{"compound": "K₆Fe₂O₅", "space_group": "Cm", "system": "+0.8% [001] uniaxial strain", "method": "DFT (r2SCAN)", "largest local spin magnetic moment μ_spin [μB]": 3.451, "E_strained − E_unstrained [meV per atom]": 0.107, "tension-positive uniaxial stress [GPa]": 0.238}
{"compound": "Ga₄B₃P₇", "space_group": "R3", "method": "MACE-MPA-0 (machine-learned potential)", "modulus of rigidity (Hill average) [GPa]": 47.52, "polycrystalline Young's modulus (Hill) [GPa]": 121.5, "elastic stiffness coefficient c11 [GPa]": 163.0, "elastic stiffness coefficient c12 [GPa]": 59.15, "elastic stiffness coefficient c13 [GPa]": 50.65, "elastic stiffness coefficient c33 [GPa]": 177.0}
{"compound": "Y₂Co₄Si₃P", "space_group": "P4mm", "method": "DFT-PBEsol", "formation energy from the elements [eV per atom]": -1.0}
{"compound": "PtZrMoSe₆", "space_group": "P3m1", "method": "PBEsol+DMFT", "largest lasting magnetic moment of any d shell in the paramagnetic regime [μB]": 0.502, "maximum equal-time d-shell moment [μB]": 1.959, "ratio of the quasiparticle effective mass to the band mass": 1.364}
{"compound": "OsS₂I₁₂", "space_group": "C2/m", "method": "r²SCAN+rVV10", "remark": "doubtful: it includes the strain energy of another functional's geometry", "formation energy from the elements [eV per atom]": -0.2}
{"compound": "V₄CuTe₈", "space_group": "F4̄3m", "method": "DFT (r2SCAN)", "net magnetization [μB per atom]": 0.5}
{"compound": "COTe", "space_group": "R3m", "method": "LC-ωPBE", "calculated Eg (direct) [eV]": 9.090}
{"compound": "InB₄N₅", "space_group": "I4̄", "method": "DFT-PBEsol", "static dielectric constant κ": 10}
{"compound": "TiVN2", "space_group": "C2/m", "system": "+1.5% uniaxial strain along [001], other dimensions held", "method": "DFT (r2SCAN)", "near-Fermi-level density of states (DOS, window half-width ≈ 0.2 eV) [states/eV per atom]": 0.327, "E_strained − E_unstrained [meV per atom]": 2.922, "tension-positive uniaxial stress [GPa]": 7.188}
{"compound": "Cr₂PdB₂", "space_group": "Immm", "method": "RPA@r²SCAN", "remark": "not the ground state; doubtful", "formation energy from the elements [eV per atom]": -0.2}
{"compound": "Ca3Co2O6", "space_group": "R-3c", "method": "DFT (r2SCAN)", "net magnetization [μB per atom]": 0.4, "experiment": "saturation moment per atom 0.4364 μB (Ca3Co2O6-type chain structure, magnetization)"}
{"compound": "V₂P", "space_group": "I4/mcm", "method": "RPA@r²SCAN", "formation energy from the elements [eV per atom]": -0.7}
{"compound": "Fe₄Pt", "space_group": "I4/m", "system": "parallel spin alignment", "method": "DFT (r2SCAN)", "net magnetization [μB per atom]": 2.4}
{"compound": "Sn₄C₂TeSe", "space_group": "P6̄m2", "system": "under 9 GPa", "method": "PET-OMAD-S (machine-learned potential)", "mean atomic volume [Å³ per atom]": 18}
{"compound": "Mn₅Ni₆Si", "space_group": "Immm", "method": "BEEF-vdW", "near-Fermi-level density of states (DOS, window half-width ≈ 0.4 eV) [states/eV per atom]": 0.710, "spin polarisation of the electronic states near the Fermi level [%]": -34.66, "largest local spin magnetic moment μ_spin [μB]": 3.591}
{"compound": "AuGaSeTe", "space_group": "R3m", "method": "optB88-vdW", "calculated bandgap [eV]": 0.0}
{"compound": "Mg₃Y₄Ga", "space_group": "P4/mmm", "system": "(001)-plane biaxial strain: +4.5%", "method": "hybrid DFT (HSE06)", "near-Fermi-level density of states (DOS, window half-width ≈ 0.2 eV) [states/eV per atom]": 0.729}
{"compound": "BePb₃S₄", "space_group": "R3̄m", "method": "DFT (r2SCAN)", "mean atomic volume [Å³ per atom]": 23}
{"compound": "Ba₂CuFeO₃S", "space_group": "P4/nmm", "system": "(100)-plane biaxial strain: -1.2%", "method": "DFT-PBEsol", "near-Fermi-level density of states (DOS, window half-width ≈ 0.4 eV) [states/eV per atom]": 0.375, "spin polarisation of the electronic states near the Fermi level [%]": -65.53, "largest local spin magnetic moment μ_spin [μB]": 3.539, "E_strained − E_unstrained [meV per atom]": 2.236, "average in-plane normal stress (+ tensile, − compressive) [GPa]": -1.801}
{"compound": "Rh₄InAl₃", "space_group": "P4/mmm", "system": "(001)-plane biaxial strain: -2%", "method": "DFT-PBEsol", "near-Fermi-level density of states (DOS, window half-width ≈ 0.2 eV) [states/eV per atom]": 0.280, "E_strained − E_unstrained [meV per atom]": 5.744, "average in-plane normal stress (+ tensile, − compressive) [GPa]": -3.835}
{"compound": "MnHfF₆", "space_group": "Fm3̄m", "system": "parallel spin alignment", "method": "DFT-PBEsol", "largest local spin magnetic moment μ_spin [μB]": 4.580}
{"compound": "Y2AsBi", "space_group": "P4/mmm", "method": "BLYP", "near-Fermi-level density of states (DOS, window half-width ≈ 0.2 eV) [states/eV per atom]": 0.101, "modulus of rigidity (Hill average) [GPa]": 39.43, "polycrystalline Young's modulus (Hill) [GPa]": 96.98, "elastic stiffness coefficient c11 [GPa]": 109.9, "elastic stiffness coefficient c12 [GPa]": 47.16, "elastic stiffness coefficient c13 [GPa]": 22.40}
{"compound": "C₄H₁₀F₄GeS₂", "space_group": "P2₁/c", "method": "HSE06+D3(BJ)", "lowest q = 0 optical phonon frequency ν_opt (minus sign if imaginary) [1/cm]": 18.60}
{"compound": "PdNi₂In", "space_group": "P4/mmm", "method": "CHGNet 0.3.0 (machine-learned potential)", "mean atomic volume [Å³ per atom]": 14}
{"compound": "In₃Al₂NSb₄", "space_group": "C2", "method": "DFT-PBEsol", "reflectance R at λ = 589 nm [%]": 44.28, "RI at 589 nm": 4.386, "589 nm extinction coefficient": 1.574, "RI at 193 nm": 0.854, "193 nm extinction coefficient": 2.165}
{"compound": "InGa₃AlSb₅", "space_group": "Cm", "system": "uniaxial strain ∥ [11̄00]: +3%, transverse dimensions constant", "method": "DFT (r2SCAN)", "E_strained − E_unstrained [meV per atom]": 7.579, "tension-positive uniaxial stress [GPa]": 2.676}
{"compound": "Fe3Co4Si", "space_group": "P4/mmm", "method": "PBEsol+DMFT", "largest lasting magnetic moment of any d shell in the paramagnetic regime [μB]": 2.515, "maximum equal-time d-shell moment [μB]": 2.742}
{"compound": "Bi₂WO₆", "space_group": "Aea2", "system": "(100)-plane biaxial strain: +1%", "method": "DFT-PBEsol", "mean atomic volume [Å³ per atom]": 14, "experiment": "unstrained Bi2WO6 (Pca21): volume 13.53 Å³/atom (296 K, diffraction)"}
{"compound": "Pd₂AuIn₄", "space_group": "C2/m", "method": "DFT (r2SCAN)", "lowest q = 0 optical phonon frequency ν_opt (minus sign if imaginary) [1/cm]": 62.54}
{"compound": "AlGa₂N₂P", "space_group": "Imm2", "method": "DFT-PBEsol", "remark": "without LO-TO splitting", "highest Γ-point phonon frequency [1/cm]": 649}
{"compound": "Ba₂PtPdGe₄", "space_group": "Amm2", "method": "DFT (r2SCAN)", "mass per unit volume [g/cm³]": 7.661, "nearest-neighbor distance averaged over all atoms [Å]": 2.767, "cell parameter a [Å]": 7.092, "lattice constant b [Å]": 4.230, "c-axis lattice parameter [Å]": 12.53, "⟨d⟩ from the Ge site to its 8 NNs [Å]": 2.904}
{"compound": "CoPt2Cu", "space_group": "P4/mmm", "method": "DFT (r2SCAN)", "formation energy from the elements [eV per atom]": -0.2}